PdCo (space group No. 164) | PET-OMat-S (machine-learned potential) (remark: not the ground state) | volume 13.3 Å³ per atom
9R lithium (space group No. 166), -1% [0001] uniaxial strain | MEAM (force field) | volume 21.1 Å³ per atom; vs experiment: unstrained Li (R-3m): volume = 21.06 Å³/atom (20 K, diffraction)